Simulation summary

WC gives KSr₂AsO (P4/mmm) a volume per atom of 24.6 Å3/atom.
DFT (PBEsol) gives Li₂CN₂ (R3̄m) (remark: without LO-TO splitting) a highest optical phonon frequency at Γ of 2113 cm^-1. Measurements on Li2CN2 (I4/mmm) find a highest zone-centre phonon of 2035 cm⁻¹ (powder, diffuse-reflectance FTIR).
DFT (PBEsol) predicts that CaMg2Sb2 (P-3m1) has an elastic modulus C33 of 69.13 GPa, an elastic modulus C44 of 29.63 GPa, a VRH Poisson's ratio of 0.235, a longitudinal sound speed in the polycrystalline material of 4.476 km/s, a transverse wave speed cT in a polycrystalline solid of 2.633 km/s and a θD from the mean sound velocity of 286.6 K. Measurements on it find a longitudinal speed of sound of 4.33 km/s (polycrystal) and a transverse speed of sound of 2.716 km/s (polycrystal).
DFT (PBEsol) gives ScVO₄ (P2/c) a low-frequency dielectric constant of 37.8.
r2SCAN+D3(BJ)-ATM gives AuCuIn₂Te₄ (I4̄2m) an E_f of -0.30 eV per atom.
HSE06 hybrid DFT predicts that ordered In₀.₂₅Ga₀.₇₅Sb (Pmm2) has a calculated bandgap energy of 0.51 eV. Experiment gives In0.25Ga0.75Sb (alloy, F-43m) a band gap of 0.5 eV (polycrystal, 300 K, electrical and optical).
PET-MAD-S 1.6 (machine-learned potential) predicts that NaCl-type CdSe ((001) in-plane biaxial strain of +2%) has a strain energy Es of 6.316 meV/atom and an average in-plane stress (tensile positive) of 2.106 GPa.
DFT (PBEsol) gives Zr₄AuInN₂ (P6̄m2) an elastic modulus C33 of 271.7 GPa, an elastic modulus C44 of 64.85 GPa, a VRH Poisson's ratio of 0.302, a longitudinal sound speed in the polycrystalline material of 5.356 km/s, a transverse wave speed cT in a polycrystalline solid of 2.851 km/s and a θD from the mean sound velocity of 371.9 K.
r2SCAN+D3(BJ)-ATM gives AgCd₂AlTe₄ (I4̄2m) ((001) in-plane biaxial strain of +3%) a strain energy Es of 7.051 meV/atom and an average in-plane stress (tensile positive) of 1.128 GPa.
r2SCAN meta-GGA predicts that V₂TaSn (Cmcm) (in the unit cell of Ti₂TaSn) has a lowest zone-centre optic mode frequency (negative when imaginary) of 64.61 cm^-1.
r2SCAN meta-GGA predicts that SrMgCu2Ga2 (P-3m1) has a mass density of 5.364 g/cm^3, a nearest-neighbor distance averaged over all atoms of 2.678 angstrom, a cell parameter a of 4.299 angstrom, a c lattice constant of 7.321 angstrom and an average Cu-site bond length (7 nearest neighbors) of 2.616 angstrom.
PET-MAD-S 1.6 (machine-learned potential) gives AgGaSe2O8 (C2/m) a bulk elastic modulus of 52 GPa.